{"formula": "Sr23AgW7TcO48", "sg": "#2", "xc": "r2SCANh", "theoretical energy band gap [eV]": 1.67}
{"formula": "Zr4NbHgCdTlB8", "sg": "#157", "xc": "DFT (r2SCAN)", "Wulff shape elongation": 1, "flatness of the Wulff construction": 5.96, "fractional area of the dominant set of symmetry-equivalent faces on the Wulff polyhedron [%]": 76, "area-weighted mean surface energy from the Wulff construction [J m⁻²]": 0.77, "formation energy of a 5 nm nanoparticle [eV/atom]": -0.625, "sphericity of the equilibrium crystal shape": 0.57}
{"formula": "Ta2CAs2", "sg": "#164", "xc": "DFT (r2SCAN)", "atomic volume [A^3/atom]": 17.4}
{"formula": "Co2GaGe", "sg": "Fm-3m", "case": "(110) surface", "xc": "RPBE", "E_ad of H using RPBE [eV]": -0.06}
{"formula": "KNa5Si4B12", "sg": "#156", "xc": "r2SCAN+rVV10", "theoretical energy band gap [eV]": 1.19}
{"formula": "Ca2Sb", "sg": "#139", "case": "(101) face", "xc": "DFT (r2SCAN)", "surface energy per unit area [J m⁻²]": 0.65}
{"formula": "BaSc3ZnAl10Si2", "sg": "P4/mmm", "xc": "a learned potential, on a structure that the potential relaxed and DFT didn't", "mean atomic volume of the structure optimised with a machine-learned potential and not with DFT [A^3/atom]": 18.42, "MLIP formation energy (MLIP-relaxed structure, no DFT relaxation) [eV/atom]": -0.364, "ML-potential decomposition energy (negative if stable, structure relaxed by the potential and not by DFT) [meV atom⁻¹]": 67}
{"formula": "HgZn15Ga2Al2S16Cl12", "sg": "P-4", "case": "(001) surface", "xc": "HSE06, as a correction to r2SCAN+rVV10", "ionisation energy (IE) of the most stable crystal face calculated with HSE06 [eV]": 9.04, "electron affinity (EA) from the HSE06 hybrid functional [eV]": 6.19}
{"formula": "IrPS", "sg": "#198", "xc": "r2SCAN+rVV10", "ρ_calc [g/cc]": 9.38, "energy above the lowest-energy combination of other phases [meV atom⁻¹]": 14, "E_coh [eV/atom]": 5.62, "lab value": "IrPS (pyrite type): density = 9.4 g/cm³ (298 K, X-ray density)"}
{"formula": "SiC", "sg": "#26", "case": "ion: Cu, by: interstitial, directions: 1", "xc": "r2SCAN (on a learned potential's structures, which DFT didn't relax again where its forces were small, with any size correction from that potential's own relaxations)", "remark": "here with no correction for the supercell's size", "migration energy E_m of Cu_i along the easiest route [eV]": 3.49}
{"formula": "BiAsO4", "sg": "#15", "xc": "DFT (r2SCAN)", "atomic volume [A^3/atom]": 11.4, "lab value": "BiAsO4 (P21/c): volume = 13.35 Å³/atom (diffraction)"}
{"formula": "Hf(CN2)2", "sg": "#136", "case": "He_i defect", "xc": "DFT (r2SCAN)", "remark": "in a cell of 28 atoms", "He–host binding energy for a single guest atom [eV]": 0.01, "lattice volume expansion due to a single helium interstitial [Å3]": -0.5}
{"formula": "Ba2ZnS3", "sg": "#62", "xc": "DFT (r2SCAN)", "ρ_calc [g/cc]": 4.49, "energy above the lowest-energy combination of other phases [meV atom⁻¹]": -16, "E_coh [eV/atom]": 4.36, "lab value": "density = 4.52 g/cm³ (orthorhombic, calculated from lattice parameters)"}
{"formula": "CsPt3Ga4", "sg": "#123", "xc": "r2SCAN+rVV10", "ρ_calc [g/cc]": 9.33, "energy above the lowest-energy combination of other phases [meV atom⁻¹]": 120, "E_coh [eV/atom]": 4.37, "density of states at the Fermi level [per eV per atom]": 0.36}
{"formula": "AlPO4", "sg": "I41/a", "xc": "DFT (r2SCAN)", "ρ_calc [g/cc]": 3.05, "energy above the lowest-energy combination of other phases [meV atom⁻¹]": 193, "E_coh [eV/atom]": 5.72, "lab value": "AlPO4 (hexagonal, P3121): density = 2.59 g/cm³ (298 K)"}
{"formula": "Cs3AsO3", "sg": "#198", "xc": "hybrid DFT (HSE06)", "theoretical smallest direct band-gap energy E_g,dir [eV]": 4.52}